Experiment gives GaCl3 (C2/m) a formation enthalpy of -525 kJ/mol (298 K, thermochemical tables).
Task: estimate the r²SCAN+rVV10 result for GaCl3 (gallium trichloride) [C2/m, no. 12].
Answer: formation energy from the elements -1.36 eV atom⁻¹

Task: estimate the r²SCAN+rVV10 result for Ba2MgUS6 [P2_1/c, no. 14].
Answer: formation energy from the elements -1.93 eV atom⁻¹

Q: What does r²SCAN give for Ag3Ga2Al [Pmmn]?
A: The formation energy from the elements is 0.01 eV atom⁻¹.

Task: estimate the r²SCAN+rVV10 result for C14H4O6 [P2_1/c, no. 14].
Answer: formation energy from the elements -0.40 eV atom⁻¹

Q: What does r²SCAN give for Sr2Rh6As5 [I4/mmm, no. 139]?
A: The formation energy from the elements is -0.81 eV atom⁻¹.

Task: estimate the r²SCAN result for YMg3Ag2 [C2/m, no. 12].
Answer: formation energy from the elements -0.15 eV atom⁻¹

Task: estimate the r²SCAN result for Y12Pt6In [Im-3, no. 204].
Answer: formation energy from the elements -0.93 eV atom⁻¹

Task: estimate the r²SCAN result for Mn11Si5 [Pm-3m, no. 221].
Answer: formation energy from the elements -0.20 eV atom⁻¹

Q: What does r²SCAN+rVV10 give for Rb2KCaCl5 [Immm, no. 71]?
A: The formation energy from the elements is -2.42 eV atom⁻¹.

Task: estimate the r²SCAN result for Sc11Fe4Ga9 [Cmmm, no. 65].
Answer: formation energy from the elements -0.48 eV atom⁻¹

Task: estimate the r²SCAN+rVV10 result for NaPbCd2Cl8 [P2/m, no. 10].
Answer: formation energy from the elements -1.39 eV atom⁻¹

Q: What does r²SCAN+rVV10 give for Nd6IrBr10 [P-1, no. 2]?
A: The formation energy from the elements is -1.88 eV atom⁻¹.